According to HSE06 hybrid DFT, barium zinc fluoride (BaZnF4) (Cmc21, no. 36) has a shear modulus (isotropic average) of 25.6 GPa, an isotropic modulus of elasticity E of 67.4 GPa, an effective isotropic Poisson ratio of 0.315, a stiffness matrix element C11 of 131 GPa, a stiffness matrix element C12 of 42.7 GPa and a stiffness matrix element C13 of 65.8 GPa. At the RPBE level, manganese tetraboride (MnB4) (P21/c, no. 14) shows a shear modulus (isotropic average) of 233 GPa, an isotropic modulus of elasticity E of 539 GPa, an effective isotropic Poisson ratio of 0.158, a stiffness matrix element C11 of 503 GPa, a stiffness matrix element C12 of 82.7 GPa and a stiffness matrix element C13 of 96.4 GPa. According to revPBE, aluminum arsenide (AlAs) has a shear modulus (isotropic average) of 39.7 GPa, an isotropic modulus of elasticity E of 98.8 GPa, an effective isotropic Poisson ratio of 0.245, a stiffness matrix element C11 of 101 GPa, a stiffness matrix element C12 of 46.2 GPa and a stiffness matrix element C13 of 46.2 GPa. In experiments on AlAs (F-43m), the shear modulus is 42.4 GPa, the Young's modulus is 116 GPa, the Poisson's ratio is 0.3 (zincblende), the C11 is 119.9 GPa (zincblende) and the C12 is 57.5 GPa (zincblende). According to optB88-vdW, W5B21 (P63/m, no. 176) has a shear modulus (isotropic average) of 235 GPa, an isotropic modulus of elasticity E of 551 GPa and an effective isotropic Poisson ratio of 0.170. According to r2SCAN meta-GGA, FeGeO6H6 (P1, no. 1) has a shear modulus (isotropic average) of 51.5 GPa, an isotropic modulus of elasticity E of 129 GPa and an effective isotropic Poisson ratio of 0.254. According to r2SCAN0, Al2Co3Si3O12 garnet has a shear modulus (isotropic average) of 101 GPa, an isotropic modulus of elasticity E of 260 GPa, an effective isotropic Poisson ratio of 0.282, a stiffness matrix element C11 of 338 GPa, a stiffness matrix element C12 of 129 GPa and a stiffness matrix element C13 of 129 GPa. At the revTPSS level, NaCl-type lanthanum monotelluride shows a shear modulus (isotropic average) of 22.5 GPa, an isotropic modulus of elasticity E of 59.8 GPa, an effective isotropic Poisson ratio of 0.330, a stiffness matrix element C11 of 155 GPa, a stiffness matrix element C12 of 10.5 GPa and a stiffness matrix element C13 of 10.5 GPa. At the optB88-vdW level, cubic magnesium stannide shows a shear modulus (isotropic average) of 29.6 GPa, an isotropic modulus of elasticity E of 71.9 GPa, an effective isotropic Poisson ratio of 0.212, a stiffness matrix element C11 of 75.0 GPa, a stiffness matrix element C12 of 25.0 GPa and a stiffness matrix element C13 of 25.0 GPa. When it is measured, the shear modulus is 34.2 GPa (single crystal, isotropic average of measured single-crystal elastic constants), the C11 is 82.4 GPa (300 K) and the C12 is 20.8 GPa (300 K). According to r2SCAN+rVV10, L12 scandium trialuminide has a shear modulus (isotropic average) of 81.0 GPa, an isotropic modulus of elasticity E of 189 GPa, an effective isotropic Poisson ratio of 0.169, a stiffness matrix element C11 of 200 GPa, a stiffness matrix element C12 of 43.1 GPa and a stiffness matrix element C13 of 43.1 GPa. In experiments on it, the shear modulus is 68 GPa (L1_2, 298 K), the Young's modulus is 166 GPa (295 K) and the Poisson's ratio is 0.201. At the rVV10 level, monazite-type lead chromate shows a shear modulus (isotropic average) of 21.7 GPa, an isotropic modulus of elasticity E of 57.5 GPa, an effective isotropic Poisson ratio of 0.327, a stiffness matrix element C11 of 114 GPa, a stiffness matrix element C12 of 28.0 GPa and a stiffness matrix element C13 of 34.5 GPa. According to r2SCAN+D4, gadolinium aluminate perovskite has a shear modulus (isotropic average) of 125 GPa, an isotropic modulus of elasticity E of 312 GPa, an effective isotropic Poisson ratio of 0.248, a stiffness matrix element C11 of 312 GPa, a stiffness matrix element C12 of 126 GPa and a stiffness matrix element C13 of 124 GPa. Experiment gives it a shear modulus of 120 GPa (perovskite, isotropic aggregate value). According to revPBE+D3, LaRu4P12 (Im-3) has a shear modulus (isotropic average) of 108 GPa, an isotropic modulus of elasticity E of 272 GPa, an effective isotropic Poisson ratio of 0.256, a stiffness matrix element C11 of 328 GPa, a stiffness matrix element C12 of 115 GPa and a stiffness matrix element C13 of 115 GPa. At the DFT-LDA level, Mg7Si4O16H2 (C2, no. 5) shows a shear modulus (isotropic average) of 96.8 GPa, an isotropic modulus of elasticity E of 240 GPa and an effective isotropic Poisson ratio of 0.240. According to RPBE, γ-copper(I) bromide (F-43m, no. 216) has a shear modulus (isotropic average) of 12.0 GPa, an isotropic modulus of elasticity E of 32.1 GPa, an effective isotropic Poisson ratio of 0.341, a stiffness matrix element C11 of 42.4 GPa, a stiffness matrix element C12 of 29.2 GPa and a stiffness matrix element C13 of 29.2 GPa. Experimentally, it has a C11 of 43.5 GPa and a C12 of 34.9 GPa. According to DFT-LDA, melilite-type dicalcium magnesium disilicate has a shear modulus (isotropic average) of 39.3 GPa, an isotropic modulus of elasticity E of 104 GPa, an effective isotropic Poisson ratio of 0.329, a stiffness matrix element C11 of 158 GPa, a stiffness matrix element C12 of 96.0 GPa and a stiffness matrix element C13 of 60.2 GPa. Experimentally, Ca2MgSi2O7 (P-421m) has a C11 of 175 GPa (295 K, piezoelectric resonance) and a C13 of 66 GPa (295 K, piezoelectric resonance). According to HSEsol, L10 IrNb has a shear modulus (isotropic average) of 120 GPa, an isotropic modulus of elasticity E of 318 GPa, an effective isotropic Poisson ratio of 0.326, a stiffness matrix element C11 of 502 GPa, a stiffness matrix element C12 of 180 GPa and a stiffness matrix element C13 of 210 GPa. Experiment gives it a Young's modulus of 268 GPa (L1_0). According to r2SCANh, Fe2Ca3Si3O12 garnet has a shear modulus (isotropic average) of 90.5 GPa, an isotropic modulus of elasticity E of 228 GPa, an effective isotropic Poisson ratio of 0.261, a stiffness matrix element C11 of 293 GPa, a stiffness matrix element C12 of 92.6 GPa and a stiffness matrix element C13 of 92.6 GPa. Experimentally, it has a shear modulus of 90 GPa (andradite, garnet, single crystal, 298 K, 96 mol% andradite), a C11 of 289 GPa (andradite, garnet, single crystal, 298 K, 96 mol% andradite) and a C12 of 92 GPa (andradite, garnet, single crystal, 298 K, 96 mol% andradite). At the r2SCANh level, β-HfB2O5 shows a shear modulus (isotropic average) of 151 GPa, an isotropic modulus of elasticity E of 376 GPa, an effective isotropic Poisson ratio of 0.245, a stiffness matrix element C11 of 430 GPa, a stiffness matrix element C12 of 150 GPa and a stiffness matrix element C13 of 113 GPa. At the r2SCAN+rVV10 level, iron oxychloride (FeOCl) (Pmmn, no. 59) shows a shear modulus (isotropic average) of 28.1 GPa, an isotropic modulus of elasticity E of 69.7 GPa, an effective isotropic Poisson ratio of 0.238, a stiffness matrix element C11 of 154 GPa, a stiffness matrix element C12 of 57.1 GPa and a stiffness matrix element C13 of 15.9 GPa. According to RPBE, awaruite (Ni3Fe) has a shear modulus (isotropic average) of 90.1 GPa, an isotropic modulus of elasticity E of 231 GPa, an effective isotropic Poisson ratio of 0.283, a stiffness matrix element C11 of 253 GPa, a stiffness matrix element C12 of 139 GPa and a stiffness matrix element C13 of 139 GPa. As measured, it has a C11 of 250.8 GPa (rectangular parallelepiped resonance) and a C12 of 153.8 GPa (rectangular parallelepiped resonance). At the optB86b-vdW level, wurtzite beryllium oxide (P63mc, no. 186) shows a shear modulus (isotropic average) of 157 GPa, an isotropic modulus of elasticity E of 378 GPa, an effective isotropic Poisson ratio of 0.206, a stiffness matrix element C11 of 437 GPa, a stiffness matrix element C12 of 120 GPa and a stiffness matrix element C13 of 84.1 GPa. Measurements on BeO (P63mc) find a shear modulus of 161.8 GPa (polycrystal, 298 K), a Young's modulus of 380 GPa (hexagonal), a Poisson's ratio of 0.26 (ceramic), a C11 of 470 GPa (bromellite), a C12 of 126.5 GPa (single crystal, 300 K) and a C13 of 88.5 GPa (wurtzite, 298 K, ultrasonic). According to r2SCAN meta-GGA, rutile NiF2 (P42/mnm) has a shear modulus (isotropic average) of 42.9 GPa, an isotropic modulus of elasticity E of 116 GPa, an effective isotropic Poisson ratio of 0.348, a stiffness matrix element C11 of 148 GPa, a stiffness matrix element C12 of 120 GPa and a stiffness matrix element C13 of 98.6 GPa. As measured, it has a shear modulus of 45.9 GPa, a Poisson's ratio of 0.331 (rutile, 300 K, Hill average from single-crystal elastic constants, ultrasonic pulse), a C11 of 145 GPa (300 K, ultrasonic pulse superposition), a C12 of 110.4 GPa (300 K, ultrasonic pulse superposition) and a C13 of 90.9 GPa (300 K, ultrasonic pulse superposition). At the DFT-LDA level, gamma′-Ni3Al (Pm-3m) shows a shear modulus (isotropic average) of 95.6 GPa, an isotropic modulus of elasticity E of 251 GPa, an effective isotropic Poisson ratio of 0.312, a stiffness matrix element C11 of 286 GPa, a stiffness matrix element C12 of 190 GPa and a stiffness matrix element C13 of 190 GPa. In the lab, it shows a shear modulus of 77.8 GPa (L1_2), a Young's modulus of 203.1 GPa (L1_2), a Poisson's ratio of 0.3 (L1_2), a C11 of 227 GPa (γ') and a C12 of 149 GPa. At the vdW-DF2 level, cubic barium stannate (Pm-3m, no. 221) shows a shear modulus (isotropic average) of 81.7 GPa, an isotropic modulus of elasticity E of 199 GPa, an effective isotropic Poisson ratio of 0.216, a stiffness matrix element C11 of 218 GPa, a stiffness matrix element C12 of 65.7 GPa and a stiffness matrix element C13 of 65.7 GPa. Measurements on it find a shear modulus of 99.9 GPa (polycrystal, 95% dense, ultrasonic pulse-echo), a Young's modulus of 244 GPa (cubic, ceramic) and a Poisson's ratio of 0.22 (cubic, ceramic).